Calculated properties

We ran r2SCAN+rVV10 on AgBe2InTe4 (I-4) and found that its bulk modulus is 53 GPa.
We ran learned potential, on a structure that it relaxed and DFT didn't on a (0001)-oriented CsNb5W4Si18N36 surface (P-6) (slab: large) and found that its adsorption energy of O by a learned potential, on a structure that it relaxed and DFT didn't is 1.99 eV.
We ran r2SCAN+rVV10 on beta-MoSi2 (P6222) and found that its net moment is 0.0 μB/atom.
When a (0001)-oriented CaFeMoSb2(PO4)6 surface (R3) is calculated with r2SCAN+U, the surface energy is 0.6 J/m2.
In experiments on ZrW2O8 (alpha, cubic, P213), the bulk modulus is 75.5 GPa (single crystal, 300 K, pulse-echo ultrasound). When ZrW2O8 (P-1) is calculated with r2SCAN+rVV10, the bulk modulus is 78 GPa.
When Y3AuO6 (C2/m) is calculated with r2SCAN, the net moment is 0.0 μB/atom.
When Cs3RbLi3Te3 (P4/nmm) is calculated with r2SCAN+rVV10, the shear modulus is 8 GPa and the Young's modulus is 18 GPa.
In the lab, TaSe2 (2H, P63/mmc) shows a density of 8.66 g/cm³. When 4Hb-TaSe2 is calculated with r2SCAN+D4, the density is 8.37 g/cm³, the energy above competing phases is 14 meV/atom and the states at Fermi level is 0.45 per eV per atom.